PBE gives wurtzite cadmium(II) sulfide (under biaxial strain of +0.75% in the (0001) plane) (remark: doubtful) a mean electronic relative permittivity of 6.208 and a long-wavelength refractive index (mean over directions) of 2.492. In the lab, unstrained CdS (P63mc) shows an electronic permittivity of 5.2. In the lab, unstrained CdS (wurtzite, P63mc) shows a refractive index of 2.506 (at 589 nm, 293 K).

PBE predicts that strontium titanium oxide (space group P4mm) (under 1.5 GPa pressure) has a mean electronic relative permittivity of 6.177, a long-wavelength refractive index (mean over directions) of 2.485 and a birefringence (extraordinary less ordinary index) of -0.008. As measured, SrTiO3 (Pm-3m) at ambient pressure has an electronic permittivity of 6.2 (square of refractive index). As measured, SrTiO3 (phase not stated) at ambient pressure has a refractive index of 2.38 (4.2 to 300 K) and a size of the birefringence of 0.001 (single crystal, 99% 18O-substituted, ferroelectric, approximate low-temperature maximum, zero field, rotating analyzer).

PBEsol predicts that rock-salt barium sulphide (fixed BaSe cell) has a mean electronic relative permittivity of 4.814, a long-wavelength refractive index (mean over directions) of 2.194 and a birefringence (extraordinary less ordinary index) of 0.000. As measured, unstrained BaS (Fm-3m) has a refractive index of 2.155 (at 589 nm, 298 K). As measured, unstrained BaS (rock-salt, Fm-3m) has an electronic permittivity of 4.64.

PBE+D2 predicts that Sr₂H₂ClBr (space group P4mm) has a mean electronic relative permittivity of 3.785, a long-wavelength refractive index (mean over directions) of 1.946 and a birefringence (extraordinary less ordinary index) of 0.003.

PBE predicts that Cs₂PdI₆ (space group I4/mmm) (remark: doubtful) has a mean electronic relative permittivity of 6.801 and a long-wavelength refractive index (mean over directions) of 2.608.

PBEsol predicts that zinc-blende boron phosphide (space group F4̄3m) has a mean electronic relative permittivity of 9.336. In experiments on it, the electronic permittivity is 8.6 (zincblende).

LDA predicts that aluminium arsenate (space group I4̄) has a mean electronic relative permittivity of 2.459, a long-wavelength refractive index (mean over directions) of 1.568 and a birefringence (extraordinary less ordinary index) of 0.010. When AlAsO4 (trigonal, P3121) is measured, the refractive index is 1.596 (at 589.6 nm).

PBEsol gives LaAlInN3 (space group P3m1) (remark: doubtful) a mean electronic relative permittivity of 10.03 and a long-wavelength refractive index (mean over directions) of 3.167.

LDA predicts that rock-salt KCl (space group Fm-3m) has a mean electronic relative permittivity of 2.514, a long-wavelength refractive index (mean over directions) of 1.585 and a birefringence (extraordinary less ordinary index) of 0.000. Experimentally, KCl (Fm-3m) has an electronic permittivity of 2.1 (NaCl type, infrared reflectivity oscillator fit) and a refractive index of 1.5 (at 2500 nm).

PBE predicts that AgGaAsCl (space group I2₁2₁2₁) (remark: doubtful) has a mean electronic relative permittivity of 8.829 and a long-wavelength refractive index (mean over directions) of 2.971.

r2SCAN gives spinel MgRh₂O₄ a mean electronic relative permittivity of 6.141, a long-wavelength refractive index (mean over directions) of 2.478 and a birefringence (extraordinary less ordinary index) of 0.000.

LDA gives MgZnO2 (space group R3m) a mean electronic relative permittivity of 3.912.

PBE predicts that parascandolaite (potassium magnesium trifluoride) (under biaxial strain of +2% in the (001) plane) has a mean electronic relative permittivity of 2.058, a long-wavelength refractive index (mean over directions) of 1.434 and a birefringence (extraordinary less ordinary index) of -0.004. When unstrained KMgF3 (Pm-3m) is measured, the refractive index is 1.404 (powder, at 589 nm, grain immersion). When unstrained KMgF3 (cubic perovskite, Pm-3m) is measured, the electronic permittivity is 2.04.

PBE+D3(BJ) predicts that CdHgBr2I2 (space group P-4m2) (remark: doubtful) has a mean electronic relative permittivity of 5.024.

LDA predicts that A-type lanthanum(III) oxide has a mean electronic relative permittivity of 4.840, a long-wavelength refractive index (mean over directions) of 2.200 and a birefringence (extraordinary less ordinary index) of -0.015. Measurements on it find an electronic permittivity of 4 (from refractive index squared) and a refractive index of 2.03 (at 589 nm, only one index listed).

PBE gives 3C-SiC (space group F-43m) (at 2.5 GPa) a mean electronic relative permittivity of 6.924, a long-wavelength refractive index (mean over directions) of 2.631 and a birefringence (extraordinary less ordinary index) of 0.000. In experiments on SiC (3C, F-43m) at ambient pressure, the electronic permittivity is 6.52 (index squared extrapolated to zero photon energy, refractive index extrapolation). In experiments on SiC (F-43m) at ambient pressure, the refractive index is 2.55 (300 K). In experiments on SiC (α (4H or 6H)) at ambient pressure, the size of the birefringence is 0.043 (single crystal, at 589 nm).

PBE predicts that Hf₂As₂S (space group P3̄m1) (remark: doubtful) has a mean electronic relative permittivity of 20.20 and a long-wavelength refractive index (mean over directions) of 4.494.

PBEsol predicts that Li₄PCl (space group R3̄m) (under biaxial strain of -3% in the (0001) plane) (remark: doubtful) has a mean electronic relative permittivity of 4.962 and a long-wavelength refractive index (mean over directions) of 2.228.

PBE predicts that CuAu-ordered Ga2PAs (space group P-4m2) (-1% biaxial strain in the (100) plane) (remark: doubtful) has a mean electronic relative permittivity of 12.44.

PBE+D3(BJ) predicts that Al4Te2SeS (space group P3m1) (at 0.5 GPa) (remark: doubtful) has a mean electronic relative permittivity of 7.876.

PBEsol predicts that InGa₃P₄ (space group R3m) (remark: doubtful) has a mean electronic relative permittivity of 11.01 and a long-wavelength refractive index (mean over directions) of 3.318.

r²SCAN+D3(BJ)-ATM predicts that ScGaGeSiO₇ (space group P1) (-3% biaxial strain parallel to (001), zero out-of-plane strain) has a mean electronic relative permittivity of 3.451 and a long-wavelength refractive index (mean over directions) of 1.858.

PBE+D3 gives zinc-blende aluminium phosphide a mean electronic relative permittivity of 8.129, a long-wavelength refractive index (mean over directions) of 2.851 and a birefringence (extraordinary less ordinary index) of 0.000. Measurements on it find an electronic permittivity of 7.54 and a refractive index of 3 (zincblende, 300 K).

r2SCAN gives hafnium monocarbide (space group P6₃mc) (remark: doubtful) a mean electronic relative permittivity of 12.15.